Calculated properties

[GGA-PBEsol] K2NiF4-type Sr2MnO4, -1% uniaxial strain along [110]: largest on-site spin moment = 2.519 Bohr magnetons, E_strained − E_unstrained = 0.992 meV/atom, uniaxial stress σ (positive in tension) = -2.382 GPa; vs measured: unstrained Sr2MnO4 (K2NiF4 type, I4/mmm): ordered moment 2.42 μB (for Mn, along c, neutron diffraction)
[r²SCAN] Li2MnFeO4 (C2/c, no. 15): largest on-site spin moment = 4.080 Bohr magnetons
[PBE+U] K2Mn3O4 (C2/c, no. 15): largest on-site spin moment = 4.510 Bohr magnetons
[GGA-PBEsol] Ba2LaRuO6 (C2/m, no. 12): largest on-site spin moment = 1.498 Bohr magnetons, energy relative to the P-1 phase = -0.01 meV/atom; vs measured: ordered moment 1.96 μB (for Ru, give or take 0.1, by neutron diffraction)
[PBE+U] MnBiSbTe4, sheet, +3.6% biaxial strain in its plane: largest on-site spin moment = 4.610 Bohr magnetons
[GGA-PBEsol] CdMnCl4, sheet, +2% uniaxial strain in its plane, at right angles to a shortest lattice vector: largest on-site spin moment = 4.327 Bohr magnetons, E_strained − E_unstrained = 1.078 meV/atom, uniaxial stress (tension positive) = 0.575 N/m
[PBE+U] Ca4RuMnO8 (P4/mmm, no. 123): largest on-site spin moment = 3.300 Bohr magnetons
[LDA] BaMn2Sb2 (I4/mmm, no. 139): largest on-site spin moment = 3.365 Bohr magnetons; vs measured: ordered moment 3.83 μB (tetragonal ThCr2Si2-type, single crystal, for Mn, 6 K, single-crystal neutron diffraction)
[GGA-PBEsol] LaFe3B4O12 (R32, no. 155), -0.75% biaxial strain in the (0001) plane (remark: not the ground state): largest on-site spin moment = 4.058 Bohr magnetons, E_strained − E_unstrained = 1.390 meV/atom, average in-plane normal stress (+ tensile, − compressive) = -2.705 GPa
[GGA-PBEsol] VSeTe, sheet, on the lattice of MoSeTe (remark: doubtful: the smearing may have much effect on the result): largest on-site spin moment = 0.754 Bohr magnetons
[r²SCAN+rVV10] CuAgCr2Ti2S8 (Imm2), +3% uniaxial strain along [100]: largest on-site spin moment = 2.996 Bohr magnetons
[PBE+U] CoNiSiO4 (P2_1/c, no. 14): largest on-site spin moment = 2.750 Bohr magnetons